First-principles data

A (110) film of BaPdS₂ (around 11 Å in thickness) was studied in DFT-HSE06, where its ionization energy equals 4.14 eV.
Within r2SCAN0, a neutral Ni vacancy (V_Ni) (4-fold site) in HfZrTiPdNi₃As₄ (No. 1) (simulation box of 33 atoms) is found to have a calculated widest gap near the Fermi level of 0.258 eV and a calculated gap between filled and empty levels of 0.258 eV.
Within mBEEF, a (110) slab of Ta₈Nb (No. 139) (d_slab = 20.9 Å) is found to have a work function of 4.77 eV.
Ga substituting for In in InAl4P3Sb2 (R3m) (1 in 4) was studied in DFT-r2SCAN, where its substitution energy equals -0.09 eV.
Ag₃In (No. 139) was studied in PET-MAD-S 1.6 (machine-learned potential), where its volume equals 18.4 Å³/atom. As measured, Ag3In (Pm-3m) has a volume of 17.79 Å³/atom (diffraction).
Within DFT-r2SCAN, a substitutional Sr impurity at the K site (Sr_K) in Rb₄K₂Fe₂O₅ (No. 8) (1 of 4 replaced) (remark: doubtful: it includes the strain energy of another functional's geometry) is found to have a substitution energy of -0.20 eV.
A substitutional Ga impurity at the Al site (Ga_Al) in L21 NbRu₂Al (1 of 8 replaced) was studied in DFT-r2SCAN, where its density of states within about 0.4 eV of the Fermi level equals 0.070 states/eV per atom.
CeZn5 (P6/mmm) was studied in DFT-PBEsol, where its lattice constant a equals 5.269 Å and its lattice constant c equals 4.186 Å. When it is measured, a = 5.416, c = 4.265 Å (diffraction).
Rb2PdBrCl2I (Amm2) was studied in LAK, where its energy of mixing from Rb2PdCl3I and Rb2PdBr3I in the Amm2 structure equals -3.685 meV/atom.
V3C (Cmcm) was studied in DFT-HSE06, where its calculated band gap equals 0.00 eV.
Within r2SCAN+SOC, a (110) slab of MgTaPt₂ (No. 123) (d_slab = 8.1 Å) (remark: doubtful: it includes the strain energy of another functional's geometry) is found to have a surface energy of 2.08 J/m2.
Within DFT-PBEsol, Ba₂CuAgNi₂F₁₂ (No. 5) is found to have an energy of mixing from BaAgNiF6 and BaCuNiF6 in the C2 structure of 3.283 meV/atom.
Within DFT-HSE06, a (110) slab of ScZrZn₂ (No. 123) (d_slab = 9.2 Å) is found to have a work function of 3.89 eV.
Ga₃Al₃P₄As₂ (No. 8) was studied in DFT-r2SCAN, where its lattice constant a equals 14.53 Å, its lattice constant b equals 3.904 Å and its lattice constant c equals 9.322 Å.
Within vdW-DF3-opt1, a (010) film of MgHgS₂ (around 9 Å in thickness, indices relative to the ordered structure's axes, outermost Hg exchanged for Cd) is found to have an ionization energy of 6.14 eV.
A substitutional Ta impurity at the Mg site (Ta_Mg) in chalcopyrite magnesium silicon phosphide (1 of 10 replaced) was studied in DFT-PBEsol, where its net spin moment of the cell equals 1.071 μB and its largest spin moment on one atom equals 0.489 μB.
A substitutional Ir impurity at the Si site (Ir_Si) in Hf₃Si₂ (No. 127) (1 of 12 replaced) was studied in DFT-r2SCAN (remark: doubtful), where its substitution energy equals 0.77 eV.
Within DFT-PBEsol, Sc₅PtAu₄ (No. 123) is found to have a lowest optical phonon at the zone centre (negative if imaginary) of 40.46 cm⁻¹.
Within DFT-HSE06, a substitutional Ga impurity at the Al site (Ga_Al) (next to 2 Co, 2 Ni and 4 Pt) in CoPt₃Ni₂Al₆ (No. 12) (1 of 12 replaced) (remark: not the ground state) is found to have a density of states within about 0.4 eV of the Fermi level of 0.243 states/eV per atom, a spin polarisation near the Fermi level of -1.59 %, a net spin moment of the cell of 3.587 μB and a largest spin moment on one atom of 1.743 μB.
Within DFT-HSE06, a neutral Ti-on-Pd antisite in Ti2Pt3Pd3 (P63/mmc) (48-atom cell, from the pure elements) (remark: doubtful: it includes the strain energy of another functional's geometry) is found to have a formation energy of 0.38 eV.
Within evGW0@r2SCAN, Sn₄Hg₂Se₂STe₃ (No. 6) is found to have a median energy of the optical transitions of 2.509 eV.
Pd substituting for Si in Fe5Si3 (P63/mcm) (16.7% Pd) was studied in DFT-PBEsol, where its lattice constant a equals 6.761 Å, its lattice constant c equals 4.617 Å, its mean distance from the doped site to its 11 nearest neighbours equals 2.544 Å and its change in volume per atom equals 4.946 %.
A neutral Zr vacancy (V_Zr) (14-fold site) in Zr₆IrTe₂ (No. 157) (simulation box of 27 atoms) was studied in HSE12s, where its density of states within about 0.4 eV of the Fermi level equals 0.587 states/eV per atom.
The (001) surface of LaZrCu (Cmcm) (9.9 Å film) was studied in vdW-DF, where its work function equals 2.71 eV.
A substitutional Ga impurity at the Si site (Ga_Si) (site 6 of 6) in Si₃C₄ (No. 44) (doped with 16.7% gallium) was studied in BEEF-vdW, where its density of states within about 0.4 eV of the Fermi level equals 0.123 states/eV per atom.
Ba5CaO6 (C2/m) was studied in DFT-PBEsol (remark: doubtful), where its hole mass (harmonic mean over directions) equals 0.985 m_e.
Within optB88-vdW, a (010) slab of Cd₃ZnS₃Se (No. 8) (d_slab = 8.1 Å) is found to have an electron affinity of 4.38 eV.
Zr₂TaNbNi₄Ge₈ (No. 107) was studied in DFT-PBEsol, where its formation energy equals -0.53 eV/atom.
Within DFT-r2SCAN, a substitutional Cd impurity at the Ga site (Cd_Ga) in ScPtGa (No. 157) (1 of 9 replaced) is found to have a density of states within about 0.4 eV of the Fermi level of 0.557 states/eV per atom.
Within r2SCAN+rVV10, a substitutional Au impurity at the Al site (Au_Al) in Rh2O3(II)-type alumina (1 of 16 replaced) is found to have a substitution energy of 10.36 eV.
Within DFT-r2SCAN, Co₅Ni (No. 189) is found to have a density of states within about 0.4 eV of the Fermi level of 0.776 states/eV per atom, a spin polarisation near the Fermi level of -65.29 % and a largest spin moment on one atom of 1.770 μB.
Within DFT-PBEsol, a substitutional In impurity at the Mo site (In_Mo) in D019 MoCo₃ (1 of 6 replaced) is found to have a substitution energy of 1.47 eV.